According to DFT-PBE, PdNi$_{2}$ in P-3m1 has a polycrystalline P-wave velocity of 5.350 km s⁻¹, an isotropic aggregate V$_{S}$ of 2.778 km s⁻¹ and a θ$_{D}$^el of 397.9 K. According to MACE-MPA-0 (machine-learned potential), the (10-10) surface of Au3CuSn4 in P-3m1 (7.4 Å film) has a specific surface energy of 0.50 J/m2. At the DFT (r2SCAN) level, a neutral La vacancy in LaSc3N4 in Cmmm (32-atom cell, from the pure elements) (remark: doubtful: it includes the strain energy of another functional's geometry) shows a defect formation energy of 7.09 eV. According to HSE06@PBE, ordered PbMo$_{0.5}$W$_{0.5}$O$_{4}$ in I-4 has a calculated bandgap of 4.01 eV. According to SevenNet-0+D3(BJ) (machine-learned potential), 4H-SnS$_{2}$ has a cell volume per atom of 22.7 Å³ per atom. According to MACE-MPA-0 (machine-learned potential), the delafossite CuInO$_{2}$ (11-20) surface in R-3m (10.1 Å film) has a specific surface energy of 0.82 J/m2. According to DFT-PBE, W replacing Mo (W$_{Mo}$) (site 2 of 2) in FeMoPSb in Pm (25% W) has an average DOS within approximately ±0.4 eV of the Fermi level of 0.771 states/eV per atom, a spin polarization near the Fermi level of -15.97 %, a net spin magnetization integrated over the cell of 2.94 μ_B and a largest local magnetic moment (spin contribution) of 1.056 μ_B. According to rev-vdW-DF2, neutral O at an interstitial site (O$_{i}$) in ordered Hf$_{0.5}$Zr$_{0.5}$SnS$_{2}$Se$_{2}$ in P3m1 (36-atom cell, from the pure elements) has a defect formation energy of -1.30 eV. According to PBEsol+D3, Se replacing Cl (Se$_{Cl}$) (next to 4 Cs and 2 Rb) in ordered Cs$_{0.5}$Rb$_{0.5}$Cl in P4/mmm (1 in 16) has a net spin magnetization integrated over the cell of 1 μ_B and a largest local magnetic moment (spin contribution) of 0.859 μ_B. At the PBE0@PBE level, the InGa$_{2}$As$_{3}$ (100) surface in Imm2 (8.1 Å film) shows a calculated bandgap of 2.32 eV. At the PBE+D3(BJ) level, PtSeTe in P-3m1 (remark: doubtful) shows an average DOS within approximately ±0.4 eV of the Fermi level of 0.359 states/eV per atom. According to DFT (r2SCAN), the Ca$_{2}$N (11-20) surface in R-3m (5.3 Å film) has an electron work function of 2.36 eV. When Ca2N (R-3m) is measured, the work function is 3.5 eV (photoemission). At the vdW-DF-C09 level, a neutral S vacancy (V$_{S}$) (3-fold site) in ordered P$_{2}$S$_{1.5}$Se$_{1.5}$ in Cm (30-atom cell, from the pure elements) (remark: doubtful: it includes the strain energy of another functional's geometry) shows a defect formation energy of 2.16 eV. According to DFT-PBE, the face-centered cubic Au (111) surface (16.8 Å film) has a calculated bandgap of 0.00 eV. When bulk Au (Fm-3m) is measured, the band gap is 0 eV (a metal, no gap). At the r2SCAN+D4 level, a neutral Sb vacancy (V$_{Sb}$) (site 1 of 4) in Sb$_{6}$SSe$_{4}$Te$_{4}$ in Cm (30-atom cell, from the pure elements) (remark: doubtful: it includes the strain energy of another functional's geometry) shows a defect formation energy of 1.32 eV. According to DFT-PBE, Ge4TeSe3 in R3m has an orientationally averaged effective hole mass (harmonic average) of 0.265 mₑ and an excess enthalpy over a mechanical mixture of R3m GeTe and R3m GeSe of 15.03 meV/atom. According to PET-OMAD-S (machine-learned potential), RuPtGeSi in P2$_{1}$ has a cell volume per atom of 13.8 Å³ per atom. At the DFT (LDA) level, TiPtSe$_{2}$Te$_{2}$ in Cm (remark: doubtful: it includes the strain energy of another functional's geometry) shows an E$_{form}$ of -0.66 eV/atom. At the DFT-PBE level, LiNiO$_{6}$I in P312 (remark: doubtful) shows an average high-frequency dielectric constant of 6.405 and a n$_{avg}$ (long-wavelength limit, mean over directions) of 2.531. According to optB86b-vdW, the MoFe$_{2}$B$_{4}$ (001) surface in Immm (12.5 Å film) has an electron work function of 4.85 eV. At the MACE-MPA-0+D3(BJ) (machine-learned potential) level, the YSc$_{2}$In$_{3}$N$_{6}$ (100) surface in C2/m (4.9 Å film) shows a specific surface energy of 2.55 J/m2. According to DFT-PBE, Ga substituting for Si (6-fold site) in GeSi5N8 in R-3m (1 in 10) has a unit cell dimension a of 5.591 Å, a c of 13.79 Å, an average distance from the dopant site to its 6 nearest neighbors of 2.018 Å and a relative variation of the volume per atom of 2.130 %. At the DFT (LDA) level, a sheet of MoSeTe in P6$_{3}$mc (1 layer) (remark: doubtful) shows an ionisation energy of 5.76 eV. According to DFT (LDA), a neutral Se-on-S antisite (Se$_{S}$) (next to 2 Bi and 4 Sc) in a sheet of ScBiSSeTe (20-atom cell) has a calculated largest eigenvalue gap in the neighborhood of the Fermi level of 0.535 eV and a calculated occupied-unoccupied gap of 0.535 eV.